Task: estimate the DFT-PBEsol result for NaO3 (Imm2).
Answer: volume 13 Å³ per atom
Experiment gives it a volume of 13.33 Å³/atom (diffraction).

Q: What does r2SCAN+U give for TlCrF3 (P21/c)?
A: The volume is 16 Å³ per atom.

Task: estimate the DFT-r2SCAN result for BaPb2F6 (P4mm).
Answer: volume 18 Å³ per atom

Q: What does DFT-r2SCAN give for orthorhombic RbPaSe3 (rubidium protactinium selenide) (Pnma, #62)?
A: The volume is 33 Å³ per atom.

Q: What does r2SCAN+rVV10 give for Sc2HfC2Cl2 (R-3m)?
A: The volume is 16 Å³ per atom.

Q: What does DFT-PBE give for orthorhombic ordered NaCd0.5Zn0.5Sb (Pmn21, #31)?
A: The volume is 26 Å³ per atom.

Q: What does DFT-PBE give for orthorhombic Mg7Si2Te3 (Imm2, #44)?
A: The volume is 28 Å³ per atom.

Q: What does DFT-HSE06 give for La3LuO4Cl4 (I4mm)?
A: The volume is 19 Å³ per atom.